r2SCAN+rVV10 run on Li2PtGa (F-43m, no. 216) finished: volume = 13.4 Å³ per atom [experiment: volume = 13.97 Å³/atom (diffraction)]
PBE+D3(BJ) run on WMoSe4 (P-6m2), +0.5% biaxial strain in the (0001) plane finished: volume = 20.0 Å³ per atom
PET-OMAD-S+D3(BJ) (machine-learned potential) run on Al4TeSeS2 (P3m1, no. 156), +1.5% strain applied along the [1-100] axis finished: volume = 23.2 Å³ per atom
DFT (LDA) run on InSbSe2Te (R3m, no. 160) finished: volume = 26.2 Å³ per atom
PET-OMat-S (machine-learned potential) run on ordered AlAs0.5Sb0.5 (P-4m2, no. 115) finished: volume = 26.8 Å³ per atom
PW91 run on TiTaNbCo9 (P4mm, no. 99), +2% isotropic strain within the (001) plane finished: volume = 12.0 Å³ per atom
AM05 run on TiN finished: volume = 9.3 Å³ per atom [experiment: volume = 9.51 Å³/atom (diffraction)]
PET-OMat-S (machine-learned potential) run on Ni3Al2 (P4/mmm, no. 123), +1.5% isotropic strain within the (001) plane finished: volume = 11.9 Å³ per atom
DFT-PBEsol run on In2Ga3AlAs6 (P1), -2.4% biaxial strain in the (001) plane (remark: doubtful: it relaxed to a cell whose proportions differ from the given one's by over 8%) finished: volume = 23.5 Å³ per atom
MS2 run on Mo (P63/mmc) finished: volume = 15.8 Å³ per atom [experiment: Mo (Im-3m): volume = 15.59 Å³/atom (diffraction)]
DFT-PBE run on wurtzite MgTe (remark: doubtful) finished: volume = 34.5 Å³ per atom [experiment: volume = 32.42 Å³/atom (diffraction)]
DFT (LDA) run on tetradymite-type Sb2SeTe2 finished: volume = 29.6 Å³ per atom [experiment: volume = 30.32 Å³/atom (302 K, diffraction)]
DFT-PBE run on LaYCr2O6 (R3, no. 146), +1% strain applied along the [0001] axis finished: volume = 11.6 Å³ per atom
PET-OMat-S (machine-learned potential) run on GeSi2N4 (Pm), +1.2% biaxial strain in the (001) plane finished: volume = 11.5 Å³ per atom
DFT (LDA) run on Ba2LaNbO6 (Fm-3m, no. 225) finished: volume = 15.8 Å³ per atom [experiment: Ba2LaNbO6 (C2/m): volume = 15.61 Å³/atom (300 K, diffraction)]
PET-OMat-S (machine-learned potential) run on Ba2SnTiO6 (P4/mmm, no. 123), +0.5% strain applied along the [100] axis finished: volume = 13.9 Å³ per atom
DFT (r2SCAN) run on Nb3Sn (Pm-3m, no. 221) finished: volume = 18.7 Å³ per atom [experiment: Nb3Sn (Pm-3n): volume = 18.49 Å³/atom (diffraction)]
DFT-PBE run on ordered ZnS0.5Se0.5 (P63mc, no. 186), +2% isotropic strain within the (0001) plane finished: volume = 22.5 Å³ per atom
TPSS run on GaAl2PAs2 (P3m1, no. 156) finished: volume = 22.4 Å³ per atom
DFT-PBE run on Hf2SnSiO8 (I-4m2, no. 119), -2% isotropic strain within the (100) plane finished: volume = 11.9 Å³ per atom
DFT (r2SCAN) run on WTiO4 (Pmmm, no. 47), -1.5% isotropic strain within the (100) plane finished: volume = 10.7 Å³ per atom
PET-OMat-S (machine-learned potential) run on CdMnS2 (Cm, no. 8), -0.8% strain applied along the [010] axis finished: volume = 24.1 Å³ per atom
optB88-vdW run on La3Mg (Pm-3m, no. 221) finished: volume = 34.7 Å³ per atom
MACE-MPA-0 (machine-learned potential) run on hcp In (P63/mmc) finished: volume = 27.4 Å³ per atom [experiment: In (I4/mmm): volume = 26.02 Å³/atom (diffraction)]
DFT-PBE run on Si2GeC (P-4m2, no. 115) finished: volume = 15.3 Å³ per atom
GFN1-xTB (tight binding) run on Mo3ReSe8 (Pmm2) (remark: doubtful: it relaxed to a cell whose proportions differ from the given one's by over 8%) finished: volume = 19.8 Å³ per atom
PET-OMat-S (machine-learned potential) run on LiAc4HgGe2 (R-3m) finished: volume = 31.1 Å³ per atom
DFT-PBE run on TaVS5 (Pm, no. 6), P = 5 GPa finished: volume = 19.4 Å³ per atom
PET-OMat-S (machine-learned potential) run on Li2TaVO6 (C2/m) finished: volume = 11.7 Å³ per atom
MACE-MPA-0 (machine-learned potential) run on BaPt3O6 (Cmmm, no. 65) finished: volume = 13.4 Å³ per atom
DFT-PBEsol run on HfTaNbN3 (Imm2, no. 44), P = 16 GPa finished: volume = 10.3 Å³ per atom
SevenNet-0 (machine-learned potential) run on Ag3Ni3Sn2 (P4mm, no. 99) finished: volume = 16.3 Å³ per atom